First-principles data

Calculations on Ca<sub>3</sub>Ge<sub>2</sub>Cl<sub>12</sub> in C2/m with r²SCAN+rVV10 yield a density of 2.31 g/cm³, an energy above competing phases of 28 meV/atom and a cohesive energy of 3.76 eV/atom.
Experiment gives NdPdSb2 (P4/nmm) a volume of 23.91 Å³/atom (diffraction). With r2SCAN, we obtain for NdPdSb2 in P4/nmm a volume of 24.9 Å³ per atom.
Calculations on Os2TaAl in Fm-3m with HSE06 yield a net moment of 0.00 μB per atom.
With r²SCAN+rVV10, we obtain for LiGeTaO<sub>5</sub> in P2<sub>1</sub>/c a net moment of 0.00 μB per atom.
With r2SCAN, we obtain for MnCoNi<sub>6</sub> in Fm-3m a net moment of 1.23 μB per atom.
With derived from AMSET without the carriers' screening of phonons (r²SCAN's bands fitted to HSE06's, with spin-orbit coupling), and from the phonons' Boltzmann equation (r²SCAN), we obtain for MgZn<sub>4</sub>O<sub>5</sub> in P3m1 a peak figure of merit with holes at 900 K for the lattice scaled from 300 K of 0.040.
Calculations on Li<sub>3</sub>Au<sub>2</sub>Sn<sub>2</sub> in P-4m2 with r²SCAN, from the optical spectrum yield a plasma energy of the free electrons of 6.69 eV.
With r2SCAN, we obtain for PuNbO<sub>5</sub> in C2/m a density of 6.22 g/cm³ and a cohesive energy of 6.32 eV/atom.
Calculations on Sr<sub>2</sub>CdH<sub>4</sub>F<sub>2</sub> in I4/mmm with r2SCAN yield a density-of-states mass of the electrons of 1.16 mₑ, a density-of-states mass of the holes of 3.53 mₑ, an electrons' least distance to the next band, among the states near their edge of 1.36 eV, an electron mass in the lightest direction of 0.42 mₑ, an electron mass in the heaviest direction of 0.54 mₑ and a distance from the electrons' edge to the other spin's of 0.00 eV.
With a learned potential, at 300 K with vibrations, on a structure that the potential relaxed and DFT didn't, we obtain for PON (phosphorus oxynitride) in I-43m a volume at 300 K with vibrations by a learned potential of 18.13 Å³ per atom.
Calculations on Bi<sub>4</sub>Ta<sub>6</sub>Nb<sub>14</sub>O<sub>13</sub> in P4/mmm with r2SCAN yield an energy of formation of -1.46 eV per atom.
Measurements on MnPd3 (I4/mmm) find a volume of 14.83 Å³/atom (diffraction). With r2SCAN, we obtain for MnPd<sub>3</sub> in P6<sub>3</sub>/mmc a volume of 14.9 Å³ per atom.
Calculations on the (10-1) face of NaAlSi<sub>6</sub>O(CN<sub>2</sub>)<sub>4</sub>N<sub>6</sub> in P1 with r2SCAN yield a surface energy of 1.17 J/m².
Calculations on In vacancy in In3AlGeSiAs4 in Cm with r²SCAN+rVV10, against HSE06's band edges yield a defect's deepest level, from the nearer band edge of 0.44 eV.
Calculations on Cs<sub>2</sub>Lu<sub>4</sub>Ga<sub>4</sub>Hf<sub>4</sub>O<sub>21</sub> in P3 with r²SCANh yield an energy of formation of -3.08 eV per atom.
With r2SCAN, we obtain for LiCd4AlAs4 in P-42m a volume of 23.3 Å³ per atom.